Calculations on trigonal AuAlTe2 (P3m1) ((0001) biaxial strain, ε = -2.4%) with MACE-MPA-0 (machine-learned potential) yield a V/N of 30.8 Å3/atom.
With PBEsol, we obtain for IrNiCuAl3 (Cmcm) an E_form of -0.44 eV atom⁻¹.
With LDA, we obtain for TiTaAl2 (P2/m) a V/N of 16.1 Å3/atom.
With rev-vdW-DF2, we obtain for 1T-NiTe2 (P-3m1) a V/N of 22.6 Å3/atom. Measurements on NiTe2 (P-3m1) find a volume of 22.94 Å³/atom (diffraction).
Calculations on monoclinic Pb2LaNbO6 (C2/m) with GW (G0W0 from PBEsol) yield a theoretical bandgap energy of 2.48 eV.
With LDA, we obtain for monoclinic ordered PdSi0.25Ge0.75 (Pm) (under 10 GPa pressure) a theoretical bandgap energy of 0.00 eV.
Calculations on tetragonal ZnLa2O4 (I4/mmm) with PBEsol yield a wavenumber of the lowest-lying optical phonon at the Brillouin zone centre (negative if imaginary) of -35.41 cm-1, a one-third of the trace of the high-frequency dielectric tensor of 5.246, a static refractive index n(0) averaged over directions of 2.290 and a signed birefringence (n_ε − n_ω) of 0.150.
With r²SCAN+rVV10, we obtain for anatase (titania) ((110) biaxial strain, ε = -2%) an effective mass of electrons of 0.59 m_0. In the lab, unstrained TiO2 (anatase, I41/amd) shows an electron mass of 1 m_e (single crystal).
Calculations on Hf3Zr3O2 (C2) (+2% biaxial strain in the (001) plane) with PBEsol yield a V/N of 17.5 Å3/atom.
Calculations on trigonal Hf2ZrSSe5 (P3m1) with PBE+D3(BJ) (remark: doubtful: the gap is so narrow that the bands may be inverted) yield a directionally averaged hole effective mass (harmonic mean) of 0.248 m_0.
With PBEsol, we obtain for hexagonal MgZnGeSb2 (P-6m2) (under 0.5 GPa pressure) a V/N of 25.5 Å3/atom.
Calculations on tetragonal TaMoN (P4/nmm) with LDA (remark: doubtful: it includes the strain energy of another functional's geometry) yield an E_form of -1.09 eV atom⁻¹.
With BLYP, we obtain for orthorhombic FePtPdNi (Pmmm) a magnetization M of 1.14 μB/atom.
Calculations on orthorhombic Cs2AgAuI3Cl3 (Amm2) (33% unlike-species pairs, Amm2 ordering) with PBE yield a V/N of 38.6 Å3/atom.
With PBEsol, we obtain for monoclinic ordered In0.5Ga0.5N (Cm) ((010) biaxial strain, ε = -0.75%) an effective mass of electrons of 0.07 m_0.
Calculations on trigonal Cu2InGaO4 (P-3m1) with r²SCAN+D3(BJ) (remark: doubtful) yield a directionally averaged hole effective mass (harmonic mean) of 3.074 m_0.
With AM05, we obtain for MgAs2TiS6 (R3) (remark: doubtful) a directionally averaged hole effective mass (harmonic mean) of 0.869 m_0.
Calculations on Si2GeSn (P-4m2) (-1.6% uniaxial strain along [110]) with PBE yield an average transverse strain of 0.458 %.
With PBE0, we obtain for LaScB2S6 (R-3) a theoretical E_g (direct) of 3.890 eV.
Calculations on trigonal HfTi2N3 (P-3m1) with LAK yield a mean density of states in a window of roughly ±0.2 eV centred on E_F of 0.348 states/eV per atom.
Calculations on orthorhombic YGaS2H2 (Pmm2) (keeping the YGaSe2H2 lattice) with PBEsol yield a ⟨d_NN⟩ of 2.173 Å and a mean S-site bond distance (CN = 12) of 2.903 Å.
Calculations on cubic STO (uniaxial ε_[111] = +1.5%, ε_⊥ = 0) with LDA (remark: doubtful) yield a wavenumber of the lowest-lying optical phonon at the Brillouin zone centre (negative if imaginary) of -97.44 cm-1.
With MACE-MPA-0 (machine-learned potential), we obtain for orthorhombic Ge2HfTiO6 (Amm2) a V/N of 13.5 Å3/atom.
With MACE-MPA-0 (machine-learned potential), we obtain for WNiAl2 (Fm-3m) a wavenumber of the lowest-lying optical phonon at the Brillouin zone centre (negative if imaginary) of 157.4 cm-1.
Calculations on LaIrSi3 (I4mm) with PBE yield a mean density of states in a window of roughly ±0.2 eV centred on E_F of 0.313 states/eV per atom.
Calculations on CsCl-type PdIn (under 2.5 GPa pressure) with PBE yield a V/N of 17.7 Å3/atom.
With HSE06, we obtain for KLaTi2O6 (P4/mmm) (remark: doubtful: it includes the strain energy of another functional's geometry) a relative energy E_rel (reference: Amm2 ordering) of 21.71 meV per atom.
Calculations on cubic Ba3WS6 (Fm-3m) with PBE yield a V/N of 29.6 Å3/atom.
Calculations on rhombohedral SrLi4CTe (R3m) (under 9 GPa pressure) with PBE yield a V/N of 15.0 Å3/atom.
With PET-OMat-S (machine-learned potential), we obtain for tetragonal ordered Cd0.8Zn0.2Se (I-4m2) a V/N of 28.6 Å3/atom.
With WC, we obtain for hexagonal molybdenum monoarsenide (P6_3/mmc) a mean density of states in a window of roughly ±0.4 eV centred on E_F of 0.514 states/eV per atom.
Calculations on hexagonal MnCo (P-6m2) (uniaxial strain ε = -1.5% along [0001]) with LDA yield a mean density of states in a window of roughly ±0.2 eV centred on E_F of 1.202 states/eV per atom, an average v_F of 3.351 10⁵ m/s, a strain-induced change in total energy of 3.869 meV per atom and a uniaxial tensile stress (negative in compression) of -8.575 GPa.